Simulation summary

[r²SCAN] ZnMg2O3 (C2/c, No. 15): volume per atom = 9.4 Å³/atom
[HSE] GaZnHfMg (Pmmm, No. 47), +1.5% biaxial strain parallel to (010): volume per atom = 18.0 Å³/atom
[BEEF-vdW] PbCs2Cl2At2 (I4/mmm, No. 139), +2% uniaxial deformation along [110]: volume per atom = 49.5 Å³/atom
[OFR2] Bi2SnAu3 (I4/mmm, No. 139): volume per atom = 24.2 Å³/atom
[r²SCAN+rVV10] Mo3WSe8 (P-6m2, No. 187), -1.5% uniaxial deformation along [11-20]: volume per atom = 20.5 Å³/atom
[SCAN] AuCaBaAs (F-43m, No. 216): volume per atom = 27.9 Å³/atom
[GFN1-xTB (tight binding)] SnSi3 (P-3m1, No. 164), under 6 GPa: volume per atom = 22.5 Å³/atom
[HSE12] InZnAgAu (F-43m, No. 216): volume per atom = 17.9 Å³/atom
[r²SCAN] ZnAu2GeS3Te (Cm, No. 8): volume per atom = 23.5 Å³/atom
[r²SCAN] GaNiNb (F-43m, No. 216): volume per atom = 15.5 Å³/atom
[HSE] L12 InPt3 (Pm-3m, No. 221), +3.6% uniaxial deformation along [001]: volume per atom = 16.2 Å³/atom [experiment: unstrained InPt3 (Pm-3m): volume 15.86 Å³/atom (diffraction)]
[PET-OMat-S+D3(BJ) (machine-learned potential)] Cd4SeS2Te (Pm, No. 6): volume per atom = 28.3 Å³/atom
[r²SCAN+D3(BJ)] BiRh2Ti2As (P-4m2, No. 115): volume per atom = 18.1 Å³/atom
[PET-OMat-S (machine-learned potential)] IrLiRb2Br6 (P-3m1, No. 164), -1.2% biaxial strain parallel to (11-20): volume per atom = 32.0 Å³/atom
[SevenNet-0 (machine-learned potential)] La3Sb2Te (P-3m1, No. 164): volume per atom = 34.9 Å³/atom
[HISS] CuAgF6 (P312, No. 149): volume per atom = 11.7 Å³/atom
[MS2] AgSb2 (P-3m1): volume per atom = 24.3 Å³/atom
[r²SCAN+rVV10] Sn8Au2NiCo (I4/mmm, No. 139): volume per atom = 22.2 Å³/atom
[r²SCAN] Mo2Ta3 (I4/mmm, No. 139): volume per atom = 16.9 Å³/atom
[LDA] AsVO4 (I41/amd, No. 141): volume per atom = 11.5 Å³/atom
[r²SCAN] PbZnAg2Te4 (I-42m, No. 121), under 4 GPa: volume per atom = 30.5 Å³/atom
[GGA-PBEsol] L21 GaNi2Mn: volume per atom = 11.6 Å³/atom
[r²SCAN] Ni3Ag2Co3 (P3m1, No. 156): volume per atom = 12.4 Å³/atom
[LDA] YZrAl4 (F-43m): volume per atom = 17.9 Å³/atom